Within PBEsol, Zr3GaO in Cmcm is found to have an average DOS within approximately ±0.4 eV of the Fermi level of 0.564 states/eV per atom. A N-on-C substitution in MgHf<sub>2</sub>C in R-3m (1 in 13) was studied in rev-vdW-DF2, where its average DOS within approximately ±0.4 eV of the Fermi level equals 0.425 states/eV per atom. A Zr-on-Hf substitution in HfCuAl<sub>2</sub> in P4/mmm (1 in 8) was studied in r2SCAN, where its lattice parameter a equals 4.010 Å, its lattice constant c equals 3.951 Å, its average distance from the impurity site to the 12 nearest atoms equals 2.833 Å and its change in average atomic volume equals 0.302 %. Cu2SO5 in C2/m was studied in PBEsol, where its average volume per atom equals 11.9 Å³ per atom. As measured, it has a volume of 11.94 Å³/atom (diffraction). Within HSE06, a Hf-on-Ca substitution (site 2 of 2) in two-layer pseudowollastonite (calcium metasilicate) (1 in 6) is found to have a lattice parameter a of 11.71 Å, a b-axis length of 6.660 Å, a lattice constant c of 10.74 Å, an average distance from the impurity site to the 8 nearest atoms of 2.477 Å and a change in average atomic volume of -1.827 %. Within HSE06+D3(BJ), a 2D slab of HfTaSe<sub>2</sub>Te<sub>2</sub> in Cm (1 layer) (remark: doubtful) is found to have a work function φ of 4.50 eV. Neutral N at an interstitial site in CaZn<sub>4</sub>Al<sub>2</sub> in I4/mmm (28-atom cell) was studied in AM05, where its average DOS within approximately ±0.4 eV of the Fermi level equals 0.337 states/eV per atom. the γ-tellurium dioxide(100) surface in P2<sub>1</sub>2<sub>1</sub>2<sub>1</sub> (4.3 Å film) was studied in HISS, where its E<sub>vac</sub> − E<sub>CBM</sub> equals 1.84 eV. A Cl-on-Se substitution (site 4 of 6) in BiSb<sub>3</sub>Se<sub>6</sub> in P2<sub>1</sub>/m (1 in 24) was studied in HSE06 (remark: doubtful: it includes the strain energy of another functional's geometry), where its substitution energy E<sub>sub</sub> equals 0.06 eV. Si substituting for As in CeNiAs in P-6m2 (1 in 8) was studied in PBEsol+SOC, where its average DOS within approximately ±0.4 eV of the Fermi level equals 2.325 states/eV per atom, its total magnetization of the cell equals 4.097 μB, its maximum site-projected spin moment equals 0.444 μB and its largest orbital moment magnitude on any atom equals 0.255 μB. Sb<sub>2</sub>STe<sub>2</sub> in R-3m was studied in rVV10 (remark: without LO-TO splitting), where its highest phonon wavenumber at q = 0 (without LO–TO splitting) equals 184 cm^-1. InSn5 in Cmmm was studied in PBEsol (remark: doubtful: it relaxed to a cell whose proportions differ from the given one's by over 8%), where its average volume per atom equals 26.3 Å³ per atom. Within MACE-MPA-0 (machine-learned potential), Ag<sub>12</sub>In<sub>3</sub>Au in Fmm2 is found to have an average volume per atom of 18.7 Å³ per atom. HfZrPd<sub>2</sub>Ge<sub>2</sub> in Pmn2<sub>1</sub> was studied in r2SCAN+D3(BJ)+SOC, where its formation enthalpy equals -0.93 eV atom⁻¹. Within HSE06, a Sc-on-Ta substitution in TaCo<sub>2</sub> in Fd-3m (1 in 8) (remark: doubtful: the cells may be in different spin or electronic states, so their differences needn't come from the stated change) is found to have an average DOS within approximately ±0.4 eV of the Fermi level of 0.505 states/eV per atom, a spin polarisation near the Fermi level of 21.43 %, a total magnetization of the cell of 29.67 μB and a maximum site-projected spin moment of 2.103 μB. A (001)-cut slab of CeSbTe (about 9 Å thick, with Se for the outermost Te) was studied in PBEsol+SOC, where its work function φ equals 4.23 eV.